Simulation summary

NiSbSn in R-3m, rhombohedral / DFT (PBEsol) / density 8.093 g/cm³ / mean distance to the nearest neighbour 2.662 Å / lattice constant a 4.489 Å / lattice constant c 21.11 Å / mean distance from the Ni site to its 8 nearest neighbours 2.713 Å
ordered HgSe0.75Te0.25 in R3m, rhombohedral / r2SCAN meta-GGA / density 7.786 g/cm³ / mean distance to the nearest neighbour 2.697 Å / lattice constant a 4.448 Å / lattice constant c 43.57 Å / mean distance from the Hg site to its 4 nearest neighbours 2.725 Å
zinc metatitanate in R32, rhombohedral / HSE06 hybrid DFT / density 5.144 g/cm³ / mean distance to the nearest neighbour 1.942 Å [experiment: ZnTiO3 (R-3): density 5.16 g/cm³]
GaBiSe4 in Cmmm / r2SCAN meta-GGA / density 6.038 g/cm³ / mean distance to the nearest neighbour 2.598 Å / lattice constant a 8.864 Å / lattice constant b 8.895 Å / lattice constant c 4.148 Å / mean distance from the Se site to its 3 nearest neighbours 2.707 Å
Pt9MnHf2 in I4/mmm, tetragonal / DFT (PBEsol) (remark: not the ground state) / density 19.42 g/cm³ / mean distance to the nearest neighbour 2.781 Å / lattice constant a 5.595 Å / lattice constant c 23.68 Å / mean distance from the Hf site to its 12 nearest neighbours 2.798 Å
CuPbSeF in P4/nmm / DFT (PBEsol) / density 8.579 g/cm³ / mean distance to the nearest neighbour 2.508 Å / lattice constant a 3.997 Å / lattice constant c 8.933 Å / mean distance from the Cu site to its 8 nearest neighbours 2.663 Å
MnNi2Sb in Pm-3m, cubic, -2.4% biaxial strain in the (001) plane / DFT (PBEsol) / density 8.940 g/cm³ / mean distance to the nearest neighbour 2.518 Å / shortest distance from Ni to its first shell of neighbours 2.421 Å / longest distance from Ni to its first shell of neighbours 2.887 Å / strain normal to the (001) plane 3.787 %
Sn4PbZnN2 in P-6m2, hexagonal / r2SCAN+rVV10 / density 7.885 g/cm³ / mean distance to the nearest neighbour 2.597 Å / lattice constant a 3.322 Å / lattice constant c 17.09 Å / mean distance from the Sn site to its 3 nearest neighbours 2.539 Å
CsAgGeF6 in P312 / DFT (PBEsol) / density 4.000 g/cm³ / mean distance to the nearest neighbour 2.018 Å / lattice constant a 5.877 Å / lattice constant c 5.932 Å / mean distance from the Ag site to its 6 nearest neighbours 2.439 Å
B1 yttrium monoselenide / r2SCAN meta-GGA / density 5.840 g/cm³ / mean distance to the nearest neighbour 2.879 Å / lattice constant a 5.758 Å / mean distance from the Se site to its 6 nearest neighbours 2.879 Å [experiment: a = 5.711 Å]
SrPbF6 in R-3 / r2SCAN meta-GGA / density 6.286 g/cm³ / mean distance to the nearest neighbour 2.160 Å / lattice constant a 7.157 Å / lattice constant c 7.304 Å / mean distance from the Sr site to its 12 nearest neighbours 2.725 Å
LuBaTe2Br in P4/mmm, tetragonal / HSE06 hybrid DFT / density 5.806 g/cm³ / mean distance to the nearest neighbour 3.044 Å / lattice constant a 5.875 Å / lattice constant c 5.365 Å / mean distance from the Br site to its 2 nearest neighbours 2.683 Å
PtNi7Si8 in Cm / r2SCAN meta-GGA / density 6.992 g/cm³ / mean distance to the nearest neighbour 2.282 Å / lattice constant a 11.31 Å / lattice constant b 6.689 Å / lattice constant c 5.213 Å / β of the conventional cell 90.11 °
BaSrCa4P2Bi2 in P4mm, P4mm order with 0% unlike pairs / HSE06 hybrid DFT / density 3.892 g/cm³ / mean distance to the nearest neighbour 2.926 Å
AgNiPt4 in P4/mmm, tetragonal, spins alternating (110) planes / r2SCAN meta-GGA / density 17.61 g/cm³ / mean distance to the nearest neighbour 2.678 Å
Sr2CdPBi in Cmc21, orthorhombic / DFT (PBEsol) / density 5.908 g/cm³ / mean distance to the nearest neighbour 2.925 Å / lattice constant a 4.545 Å / lattice constant b 18.05 Å / lattice constant c 7.231 Å / mean distance from the Sr site to its first shell of neighbours 3.399 Å
Zr4PtIn3 in P4/mmm / r2SCAN meta-GGA / density 8.929 g/cm³ / mean distance to the nearest neighbour 3.040 Å / lattice constant a 3.135 Å / lattice constant c 17.11 Å / mean distance from the Pt site to its 12 nearest neighbours 2.968 Å
Na2AgBiS4 in I-4 / HSE06 hybrid DFT / density 3.636 g/cm³ / mean distance to the nearest neighbour 2.548 Å / lattice constant a 6.337 Å / mean distance from the Bi site to its 4 nearest neighbours 2.448 Å
Fe3CdO4 in R-3m, rhombohedral / DFT (PBEsol) / density 6.841 g/cm³ / mean distance to the nearest neighbour 2.189 Å / lattice constant a 6.004 Å / lattice constant c 8.024 Å / mean distance from the Fe site to its 6 nearest neighbours 2.189 Å
Ti3Ta4 in P6/mmm, hexagonal / r2SCAN meta-GGA / density 11.63 g/cm³ / mean distance to the nearest neighbour 2.707 Å / lattice constant a 5.250 Å / lattice constant c 5.186 Å / mean distance from the Ti site to its 4 nearest neighbours 2.625 Å
InPd2Sr in Pmmn, orthorhombic / r2SCAN meta-GGA / density 7.201 g/cm³ / mean distance to the nearest neighbour 2.814 Å / lattice constant a 4.601 Å / lattice constant b 7.140 Å / lattice constant c 5.830 Å / shortest distance from Pd to another atom 2.705 Å
ZnAgZr in P-62m, hexagonal / r2SCAN meta-GGA / density 8.021 g/cm³ / mean distance to the nearest neighbour 2.690 Å / lattice constant a 6.674 Å / lattice constant c 4.259 Å / mean distance from the Zn site to its 12 nearest neighbours 2.934 Å
HfAl2MgO6 in R3, rhombohedral / HSE06 hybrid DFT / density 6.064 g/cm³ / mean distance to the nearest neighbour 1.901 Å / lattice constant a 5.021 Å / lattice constant c 13.28 Å / mean distance from the Hf site to its 6 nearest neighbours 2.080 Å
MgNi2AgSc4 in R-3m, rhombohedral / r2SCAN meta-GGA / density 4.877 g/cm³ / mean distance to the nearest neighbour 2.826 Å / lattice constant a 4.677 Å / lattice constant c 23.16 Å / mean distance from the Mg site to its 8 nearest neighbours 2.904 Å